First-principles data

| Crystal | Space group | Theory | Average volume per atom [A^3/atom] | measured |
|---|---|---|---|---|
| YIG garnet | - | DFT (r2SCAN) | 12.0 | volume = 11.85 Å³/atom (diffraction) |
| terbium manganite | Pnma, No. 62 | HSE06+D3 | 11.1 | volume = 11.49 Å³/atom (diffraction) |